orthorhombic Ag₂GeS₃ (Cmc2₁), at the r²SCAN equilibrium geometry / PBE0 / theoretical Eg 2.30 eV [lab value: optical gap 2.04 eV (extrapolated as for an indirect gap, at an unstated temperature, by diffuse reflectance, on a polycrystalline sample)]
MnPt (P4/mmm) / revTPSS (remark: in its own antiferromagnetic order) / net magnetic moment μ 0.00 μ_B/atom
phenacite (beryllium silicate), at the r²SCAN equilibrium geometry / RPA / E_coh 6.04 eV atom⁻¹
orthorhombic germanium selenide, cell and ions relaxed in r2SCAN+rVV10 / r2SCAN0 / theoretical Eg 2.15 eV [lab value: band gap 1.1 eV (orthorhombic, indirect)]
zircon-type LuPO4 (I41/amd) / r2SCAN, at 300 K with vibrations / average volume per atom 11.6 Å3/atom [lab value: volume 11.40 Å³/atom (diffraction)]
orthorhombic NaScSe₂O₆ (Pnma) / MS2 / heat of formation -1.79 eV atom⁻¹
cubic AlSb (aluminum antimonide) (F4̄3m) / rVV10 / TO phonon frequency at Γ 300 cm^-1 [lab value: zone-centre TO phonon 319 cm⁻¹ (300 K)]
monoclinic In₂Li₂SiS₆ (Cc) / r2SCAN+D3 / average volume per atom 21.7 Å3/atom [lab value: volume 21.87 Å³/atom (296 K, diffraction)]
tetragonal PbTl₄Te₃ (I4/mcm) / vdW-DF2 / theoretical smallest valence-to-conduction band separation at the same k-point 0.44 eV [lab value: band gap 0.19 eV (tetragonal, single crystal, ellipsometry / UV-vis diffuse reflectance)]
tephroite (manganese orthosilicate) / r2SCAN+rVV10 / theoretical Eg 2.17 eV
hexagonal Cs₂W₃O₁₂Te (P6₃) / optB88-vdW / bulk modulus 59 GPa
monoclinic Re₄Si₇ (Cm), at the r²SCAN equilibrium geometry / HSE06 with spin-orbit coupling / theoretical Eg 0.25 eV [lab value: ReSi1.75 (alloy, triclinic, P1): band gap 0.12 eV (298 K, indirect, optical measurements)]
tetragonal Be₄B (tetraberyllium boride) (P4/nmm) / optB86b-vdW / unit cell dimension a 3.344 angstrom / c lattice constant 7.011 angstrom [lab value: a = 3.38, c = 7.06 Å (295 K)]
cubic LaB₆ (lanthanum hexaboride) (Pm3̄m) / rev-vdW-DF2 / isotropic modulus of rigidity 132 GPa / aggregate Young's modulus 318 GPa / polycrystalline Poisson's ratio ν 0.202 / elastic stiffness coefficient c11 477 GPa / elastic stiffness coefficient c12 27.7 GPa / elastic stiffness coefficient c13 27.7 GPa [lab value: Young's modulus 400 GPa, Poisson's ratio 0.2, C11 453.3 GPa (single crystal, 300 K, sound velocity), C12 18 GPa (single crystal, 200 K, ultrasonic)]
antifluorite Li2Te (Fm-3m) / GGA-PBEsol / average volume per atom 22.3 Å3/atom [lab value: volume 22.93 Å³/atom (diffraction)]
γ-CuI (F-43m) / BLYP / isotropic modulus of rigidity 14.1 GPa / aggregate Young's modulus 36.5 GPa / polycrystalline Poisson's ratio ν 0.299 / elastic stiffness coefficient c11 41.4 GPa / elastic stiffness coefficient c12 24.7 GPa / elastic stiffness coefficient c13 24.7 GPa [lab value: C11 45.1 GPa (sphalerite), C12 30.7 GPa (sphalerite)]